Simulation summary

HSE06 run on BaPbPI [Pmm2], at 1.5 GPa finished: theoretical smallest direct gap = 1.214 eV
PBE run on rutile TiO2, uniaxial strain ∥ [001]: -2.4%, transverse dimensions constant (remark: doubtful) finished: static dielectric constant = 331.6 [experiment: unstrained TiO2 (rutile, P42/mnm): static permittivity = 100 (static)]
B3PW91 run on trigonal In2AlAsSb2 [P3m1], under 2 GPa pressure finished: theoretical band gap = 0.55 eV
PET-OMat-S (machine-learned potential) run on scotlandite (PbSO3), uniaxial strain ∥ [001]: +2%, transverse dimensions constant finished: energy relative to the unstrained cell = 1.197 meV/atom, uniaxial stress, positive in tension = 1.229 GPa
PBEsol run on tetragonal SnSiO4 [I-4m2] finished: elastic constant C33 = 281.0 GPa, elastic constant C44 = 68.63 GPa, Poisson's ratio (Hill average) = 0.330, longitudinal speed of sound in a polycrystal = 7.389 km/s, transverse speed of sound in a polycrystal = 3.720 km/s, elastic Debye temperature = 555.0 K
GW (G0W0 from PBE) run on cubic ZnTe [F-43m] finished: theoretical smallest direct gap = 1.952 eV [experiment: band gap = 2.26 eV]
PBE run on orthorhombic ZrGeO4 [Cmmm], same cell size and shape as ZrSiO4 finished: hole mass (harmonic mean over directions) = 1.692 m_e
SevenNet-0 (machine-learned potential) run on tetragonal W3Ni2 [P4/mmm] (remark: without LO-TO splitting) finished: highest zone-center phonon frequency = 239 cm⁻¹
GFN1-xTB (tight binding) run on orthorhombic Si2CN4 [Aea2] (remark: doubtful) finished: hole mass (harmonic mean over directions) = 2.671 m_e
SCAN run on zinc-blende BP [F-43m] finished: theoretical band gap = 1.52 eV [experiment: band gap = 2.0 eV (adamantine, 300 K)]
SevenNet-0 (machine-learned potential) run on cubic NiGe [P213] finished: formation energy = -0.20 eV per atom
r²SCAN+D4 run on orthorhombic MgSiSb2 [Pna21] finished: mean electron effective mass = 0.37 electron masses
r2SCAN run on monoclinic Pb3ZrTi2O9 [Cm] (remark: doubtful) finished: mean electron effective mass = 0.97 electron masses
PBE run on cubic GeTiO3 finished: lowest optical phonon at the zone centre (negative if imaginary) = -236.5 cm⁻¹
PBEsol run on tetragonal MgZn2O3 [I-4m2], (100) plane strained biaxially by +0.5% finished: lattice constant c = 13.59 Å, density = 4.719 g/cm³, mean distance to the nearest neighbour = 1.975 Å, shortest distance from Zn to its first shell of neighbours = 1.980 Å, longest distance from Zn to its first shell of neighbours = 1.984 Å, strain normal to the (100) plane = -0.461 %
RPBE run on monoclinic MoRuPt4Si6 [Pm], shear strain of +2.25% between the [010] and [001] directions finished: density of states within about 0.4 eV of the Fermi level = 0.289 states/eV per atom
PET-MAD-S 1.6 (machine-learned potential) run on BAl6PAs6 [Imm2] finished: formation energy = -0.46 eV per atom
rSCAN run on Sc2PBr [P4/mmm], at 12 GPa finished: density of states within about 0.2 eV of the Fermi level = 1.062 states/eV per atom, mean Fermi velocity = 2.923 10⁵ m/s
PBEsol run on orthorhombic WTi3Si4 [Pmm2] finished: lattice constant a = 2.972 Å, lattice constant b = 8.123 Å, lattice constant c = 4.813 Å, density = 6.284 g/cm³, mean distance to the nearest neighbour = 2.610 Å, shortest distance from Si to its first shell of neighbours = 2.593 Å
LDA run on GaAlAsBi [Pmm2] (remark: doubtful: it includes the strain energy of another functional's geometry) finished: formation energy = -0.08 eV per atom
r2SCAN run on rhombohedral PbGeCSe [R3m], under 2 GPa pressure finished: volume = 23.8 Å³ per atom
revTPSS run on monoclinic TaNi3GeSi3 [Pm] finished: density of states within about 0.2 eV of the Fermi level = 0.401 states/eV per atom
r2SCAN run on trigonal Ge7Si [P3m1] finished: volume = 22.4 Å³ per atom
PBEsol run on rhombohedral Ba2BiTaO6 [R-3], (0001) plane strained biaxially by -1% finished: energy relative to the unstrained cell = 2.267 meV/atom, mean in-plane stress, positive in tension = -2.317 GPa
PBEsol run on hexagonal CuSn4As3 [P-6m2] finished: density = 6.983 g/cm³, mean distance to the nearest neighbour = 2.696 Å, lattice constant a = 4.961 Å, lattice constant c = 8.514 Å, mean distance from the Sn site to its first shell of neighbours = 3.073 Å
LDA run on monoclinic In2Al5 [C2/m], (100) biaxial strain, ε∥ = +1%, ε⊥ = 0 finished: mean distance to the nearest neighbour = 2.782 Å, shortest distance from Al to its first shell of neighbours = 2.720 Å, longest distance from Al to its first shell of neighbours = 3.236 Å
LDA run on orthorhombic PdS2 [Pbca] finished: volume = 17.7 Å³ per atom [experiment: volume = 18.99 Å³/atom (diffraction)]
PBEsol run on rhombohedral Ni2Cu3Al2 [R3m], (0001) plane strained biaxially by -1% (remark: doubtful) finished: strain normal to the (0001) plane = 0.683 %
HSE06 run on YSc2InN4 [P4mm], -2.25% biaxial strain in the (001) plane finished: theoretical band gap = 1.42 eV
PBE run on rhombohedral PbFe2HfO6 [R3] finished: largest spin moment on one atom = 3.752 μB
PBEsol run on orthorhombic ZrS2 [Pca21] finished: shear modulus (Hill average) = 41.99 GPa, Young's modulus (Hill average) = 109.5 GPa, energy relative to the Fm-3m structure = -186.2 meV/atom, Poisson's ratio (Hill average) = 0.304, longitudinal speed of sound in a polycrystal = 5.809 km/s
LAK run on PbBi [Pm-3m] finished: formation energy = 0.15 eV per atom